Q: What does HSE06 give for a (110)-oriented RhCoAl2 surface (Fm-3m, No. 225) (t_film = 16.4 Å)?
A: The calculated band gap is 0.00 eV.

Task: estimate the HSE06 result for IrCoPtAl (P4mm, No. 99).
Answer: calculated band gap 0.00 eV

Q: What does HSE03 give for a (0001)-oriented slab of Mn2Bi3 (about 9 Å thick, with chromium in place of the outermost manganese)?
A: The calculated band gap is 0.00 eV.

Q: What does r2SCAN+SOC give for a (11-20)-oriented IrPd5 surface (P-6m2, No. 187) (t_film = 5.5 Å)?
A: The calculated band gap is 0.00 eV.

Q: What does HSE06+D3(BJ) give for Zr2SeTe3 (Pm)?
A: The calculated band gap is 0.00 eV.

Q: What does r2SCAN+SOC give for the (11-20) surface of Li3YAs2 (P-3m1) (12.6 Å film)?
A: The calculated band gap is 0.94 eV.

Task: estimate the r²SCAN result for a (110) film of Nb4Mo (about 10 Å thick ({310} on the underlying cubic axes), with Ta for the outermost Nb).
Answer: calculated band gap 0.00 eV

Experiment gives Te (P3221) a band gap of 0.33 eV.
Q: What does HSE06 give for Te (P212121, No. 19)?
A: The calculated band gap is 0.84 eV.

Task: estimate the HSE06 result for the (001) surface of FeAs4 (C2/m) (13.9 Å film).
Answer: calculated band gap 0.00 eV

Q: What does PBEsol+DMFT give for SrRh2B2 (Fddd)?
A: The calculated band gap is 0.00 eV.

Q: What does HSE12 give for a (100)-oriented BaFe2Si2 surface (I4/mmm, No. 139) (t_film = 8.1 Å)?
A: The calculated band gap is 0.00 eV.

Q: What does optPBE-vdW give for Ca2IrZn6 (P-3m1)?
A: The calculated band gap is 0.00 eV.

In the lab, CeTiGe (P4/nmm) shows a band gap of 0 eV (a metal, no gap).
Q: What does MS-PBEl give for CeTiGe (P4/nmm, No. 129)?
A: The calculated band gap is 0.00 eV.

Q: What does PBEsol give for a (100)-oriented ordered Cd0.6Zn0.4S surface (C2, No. 5) (t_film = 17.9 Å)?
A: The calculated band gap is 1.03 eV.

Task: estimate the PBEsol result for Co7Ni2 (P-31m, No. 162).
Answer: calculated band gap 0.00 eV

Task: estimate the HSE06+D3(BJ) result for a 2D sheet of ordered PtS0.5Te1.5 (C2/m, No. 12) (2 layers thick).
Answer: calculated band gap 0.24 eV

Q: What does HSE12s give for a (101)-oriented YHf4Co5 surface (P4/mmm, No. 123) (t_film = 9.2 Å)?
A: The calculated band gap is 0.00 eV.

Q: What does AM05 give for Pd2P (Fm-3m, No. 225)?
A: The calculated band gap is 0.00 eV.

Q: What does HSE12s give for a (100)-oriented Ni3CuAl2 surface (Cmmm, No. 65) (t_film = 3.5 Å)?
A: The calculated band gap is 0.00 eV.

Q: What does HSE06 give for a (001) film of CsHg2GaSe4 (about 9 Å thick (on the ordered crystal's own axes), with Cd for the outermost Hg)?
A: The calculated band gap is 2.61 eV.

Task: estimate the LDA result for a (10-10)-oriented Sc2As surface (P-62m, No. 189) (t_film = 6.3 Å).
Answer: calculated band gap 0.00 eV

Q: What does HSE06 give for a (11-20)-oriented CoPdNi2 surface (R3m, No. 160) (t_film = 5.1 Å)?
A: The calculated band gap is 0.00 eV.

Task: estimate the HSE06 result for Ga6PAs5 (Cm).
Answer: calculated band gap 1.60 eV

In experiments on V2O5 (orthorhombic layered (Pmmn)), the optical gap is 2.38 eV (optical reflectance).
Task: estimate the LC-ωPBE result for V2O5 (P-1, No. 2).
Answer: calculated band gap 8.59 eV

Q: What does HSE06 give for a (100)-oriented Ta4Mo surface (I4/m, No. 87) (t_film = 14.6 Å)?
A: The calculated band gap is 0.00 eV.

Task: estimate the r2SCAN+D3(BJ)-ATM result for the (11-20) surface of KLiS (P63/mmc) (8.3 Å film).
Answer: calculated band gap 2.96 eV

Task: estimate the LDA result for a (110)-oriented Ca3Pd2Ag surface (P4/mmm, No. 123) (t_film = 10.0 Å).
Answer: calculated band gap 0.00 eV

Task: estimate the r²SCAN result for a (11-20)-oriented SrSiV2O8 surface (P-3, No. 147) (t_film = 7.9 Å).
Answer: calculated band gap 0.00 eV

Task: estimate the HSE06 result for Ba8ZnHg3O12 (P1).
Answer: calculated band gap 2.75 eV

Q: What does r²SCAN give for a (110)-oriented Y3Cu2Al surface (P4/mmm, No. 123) (t_film = 4.9 Å)?
A: The calculated band gap is 0.00 eV.

Task: estimate the HSE06+D3(BJ) result for a sheet of NbSn2PtS8 (P2/m) (2 layers).
Answer: calculated band gap 0.00 eV

Task: estimate the HSE03 result for a (100)-oriented La4In2O surface (I4/mmm, No. 139) (t_film = 7.3 Å).
Answer: calculated band gap 0.00 eV